tetragonal Rb₃BrI₂ (P4/mmm)
functional: PBEsol
enthalpy of formation: -1.68 eV per atom

monoclinic YSc₅N₆ (P2/m)
functional: PBEsol
enthalpy of formation: -2.03 eV per atom

monoclinic Ti₂W₃ (C2/m)
functional: PET-OMAD-S (machine-learned potential)
enthalpy of formation: -0.05 eV per atom

rhombohedral GeBi₂S₂Te₂ (R3m)
functional: r2SCAN+rVV10
remark: doubtful: it includes the strain energy of another functional's geometry
enthalpy of formation: -0.19 eV per atom

tetragonal NaLiAsPN₄ (I4̄)
functional: revPBE
remark: doubtful: it includes the strain energy of another functional's geometry
enthalpy of formation: -0.26 eV per atom

trigonal TaMoN₂ (P3m1)
functional: RPBE
remark: doubtful: it includes the strain energy of another functional's geometry
enthalpy of formation: -0.52 eV per atom

BaSrNF (R3m)
functional: SevenNet-l3i5 (machine-learned potential)
enthalpy of formation: -1.83 eV per atom

KAgTe (P4/nmm)
functional: r2SCAN+D4
remark: doubtful: it includes the strain energy of another functional's geometry
enthalpy of formation: -0.71 eV per atom

vacancy-ordered double perovskite cesium hexaiodoplatinate
functional: r²SCAN
enthalpy of formation: -1.13 eV per atom

MgZnSe2 (R3m)
functional: PBEsol
enthalpy of formation: -0.92 eV per atom

triclinic Al₃InGa₂As₆ (P1)
functional: PBEsol
enthalpy of formation: -0.35 eV per atom

hexagonal SnMoS₄ (P6̄m2)
functional: r²SCAN
remark: doubtful: it includes the strain energy of another functional's geometry
enthalpy of formation: -0.50 eV per atom

hexagonal HgS (mercuric sulfide) (P6₃mc)
functional: r2SCAN+D3(BJ)
remark: doubtful: it includes the strain energy of another functional's geometry
enthalpy of formation: -0.29 eV per atom
measured: HgS (phase not stated): formation enthalpy -13.9 kcal/mol (298 K)

Bi2SSeTe (R3m)
functional: PBE+D3(BJ)
enthalpy of formation: -0.32 eV per atom

tetragonal CoNiSi₄ (P4/mmm)
functional: LDA
remark: doubtful: it includes the strain energy of another functional's geometry
enthalpy of formation: -0.47 eV per atom

Sn₂GeTe₅Se, isolated sheet
functional: PBEsol
enthalpy of formation: -0.02 eV per atom

β-Si3N4 (P63/m)
functional: LDA
enthalpy of formation: -1.63 eV per atom
measured: formation enthalpy -828 kJ/mol (powder, 298.15 K, fluorine combustion calorimetry)

orthorhombic YSc₂In₂N₅ (Imm2)
functional: r²SCAN
enthalpy of formation: -1.19 eV per atom

triclinic HfTiW₂O₈ (P1)
functional: PBE
remark: doubtful: it includes the strain energy of another functional's geometry
enthalpy of formation: -2.37 eV per atom

W2MoSi6 (I4/mmm)
functional: optB88-vdW
remark: doubtful: it includes the strain energy of another functional's geometry
enthalpy of formation: -0.17 eV per atom

trigonal Al₂SeS (P3m1), isolated sheet, 1-layer
functional: PBE+D3(BJ)
enthalpy of formation: -0.73 eV per atom

TiGeSi (C2/c)
functional: PET-OMat-S (machine-learned potential)
enthalpy of formation: -0.47 eV per atom

tetragonal Ba₄Pd₈PN₃Sb₄ (I4mm)
functional: PBE
remark: doubtful: it includes the strain energy of another functional's geometry
enthalpy of formation: -0.22 eV per atom

wurtzite boron nitride
functional: PBE
remark: doubtful: it includes the strain energy of another functional's geometry
enthalpy of formation: -1.16 eV per atom
measured: formation enthalpy -262 kJ/mol (w-BN (wurtzitic), 298 K, derived from measured w-BN to h-BN transformation enthalpy, differential scanning calorimetry)

rhombohedral Ga₄AlIn₃O₁₂ (R3)
functional: PBEsol
remark: doubtful: it includes the strain energy of another functional's geometry
enthalpy of formation: -1.95 eV per atom

GeSc2S4 (I-4m2)
functional: PBE
remark: doubtful: it includes the strain energy of another functional's geometry
enthalpy of formation: -1.33 eV per atom

monoclinic SnGeBi₄Se₈ (Cm)
functional: PET-OMAD-S+D3(BJ) (machine-learned potential)
enthalpy of formation: -0.36 eV per atom

tetragonal PbSbO₂Br (I4mm)
functional: PBE
enthalpy of formation: -1.18 eV per atom

Sn₂PbGe₃Se₆, isolated sheet
functional: PBE+SOC
remark: doubtful: it includes the strain energy of another functional's geometry
enthalpy of formation: -0.27 eV per atom

CoNi2Si6 (P-3m1)
functional: PBE
enthalpy of formation: -0.41 eV per atom

tetragonal CuSnO₂ (P4mm), isolated sheet, 1-layer
functional: PBE+D3(BJ)
enthalpy of formation: -0.69 eV per atom

monoclinic Ta₂PdS₆ (C2/m), isolated sheet, 1-layer
functional: PET-MAD-S 1.6 (machine-learned potential)
remark: doubtful: it includes the strain energy of another functional's geometry
enthalpy of formation: -0.99 eV per atom